Simulation summary

## B2CoFe (No. 119), uniaxially strained by -1% along [100]
PBEsol results
near-Fermi-level density of states (DOS, window half-width ≈ 0.2 eV): 0.566 states/eV per atom
DOS spin polarization near EF: -42.61 %
maximum spin magnetic moment on a single atom: 1.470 μB
elastic strain energy: 0.744 meV per atom
uniaxial normal stress (compression negative): -3.126 GPa

## VTaGe2 (R-3m)
TPSS results
net spin moment: 0.3 μB/atom

## AlC2V (No. 186)
LDA results
average volume per atom: 11 Å^3/atom

## Al12Ti (No. 204)
PBE results
average volume per atom: 17 Å^3/atom

## MoO8SiZr2 (No. 111), P = 7.5 GPa
PBE results
near-Fermi-level density of states (DOS, window half-width ≈ 0.4 eV): 0.265 states/eV per atom

## Hf2O6Zr (No. 164)
PBEsol results
ΔEf: -3.5 eV per atom

## fcc titanium
AM05 results
elastic stiffness coefficient c44: 59.93 GPa
νH: 0.347
polycrystalline P-wave velocity: 5.856 km s⁻¹
transverse sound velocity vt of the polycrystalline aggregate: 2.834 km s⁻¹
θD from the mean sound velocity: 371.3 K
observed: Ti (P63/mmc): Poisson's ratio = 0.34 (>99% pure), longitudinal speed of sound = 6.1 km/s (isotropic), transverse speed of sound = 3.12 km/s (at room temperature); Ti (hexagonal, P63/mmc): Debye temperature = 426 K (approximate)

## delafossite CuInO2, P = 1.5 GPa
r²SCAN results
effective mass of electrons: 0.50 m₀

## ordered WSe1.75Te0.25 (No. 156), -4.5% biaxial (0001) strain at constant perpendicular cell length
PBE0@PBE results
computed electronic band gap: 1.6 eV

## Co3Ni2Pd (No. 156)
EAM (force field) results
isotropic shear modulus μ (Hill approximation): 63.79 GPa
aggregate Young's modulus Y (VRH): 170.6 GPa
elastic stiffness coefficient c11: 277.3 GPa
elastic stiffness coefficient c12: 129.4 GPa
elastic stiffness coefficient c13: 112.1 GPa
elastic stiffness coefficient c33: 308.4 GPa

## GaMg2P4V (No. 82), ε_biax = +1% in the (100) plane
PET-OMAD-S (machine-learned potential) results
remark: without LO-TO splitting
highest Γ-point phonon frequency: 417 cm^-1

## ordered Zr0.5Ti0.5N (No. 123), uniaxially strained by -0.5% along [001]
PET-OMat-S (machine-learned potential) results
remark: without LO-TO splitting
highest Γ-point phonon frequency: 543 cm^-1

## C2MoN3Ti4 (No. 160)
r²SCAN results
mass per unit volume: 5.951 g/cm3
mean nearest-neighbour distance: 2.120 Å
length of lattice vector a: 3.025 Å
lattice parameter c: 37.35 Å
mean Mo-site bond distance (CN = 6): 2.192 Å

## B5In2P7 (No. 160)
PBEsol results
mass per unit volume: 4.066 g/cm3
mean nearest-neighbour distance: 2.042 Å
length of lattice vector a: 3.146 Å
lattice parameter c: 71.53 Å
mean B-site bond distance (CN = 4): 1.936 Å

## Ge2O8SiSn (No. 44), ε_biax = -1.5% in the (100) plane
PBEsol results
largest Si–ligand distance in the first coordination shell: 1.852 Å
lattice strain perpendicular to the (100) planes: 0.658 %

## C2Hf5N3 (No. 166), +2.4% biaxial (0001) strain at constant perpendicular cell length
LAK results
near-Fermi-level density of states (DOS, window half-width ≈ 0.2 eV): 0.220 states/eV per atom

## BaC2Cl2N2S2Sn (No. 6), ε_biax = +1.6% in the (001) plane
PBEsol results
elastic strain energy: 1.274 meV per atom
avg. in-plane stress (+ = tension): 0.658 GPa

## MnAl (manganese aluminum) (No. 221)
PW91 results
remark: not the ground state
maximum spin magnetic moment on a single atom: 2.571 μB
observed: MnAl (τ, P4/mmm): ordered moment = 1.94 μB (for Mn)

## SnMoS2Se2 (P3m1), +1.6% biaxial strain in the (0001) plane
LDA results
average volume per atom: 21 Å^3/atom

## Al4Cu2IrNi (No. 47)
PBEsol results
near-Fermi-level density of states (DOS, window half-width ≈ 0.2 eV): 0.336 states/eV per atom

## CdSSeSn (No. 6), ε_biax = +1.5% in the (001) plane
rev-vdW-DF2 results
length of lattice vector a: 4.200 Å
b-axis lattice constant: 4.175 Å
lattice parameter c: 11.29 Å
mass per unit volume: 5.739 g/cm3
mean nearest-neighbour distance: 2.705 Å
distance from sulfur to the closest atom in its first coordination shell: 2.662 Å

## Cu2InGaO4 (P-3m1)
PBE results
computed direct band gap: 0.846 eV

## Al2O5Zn2 (No. 194)
revPBE results
remark: doubtful: it includes the strain energy of another functional's geometry
ΔEf: -2.1 eV per atom

## GePd2 (No. 194)
rSCAN results
computed electronic band gap: 0.0 eV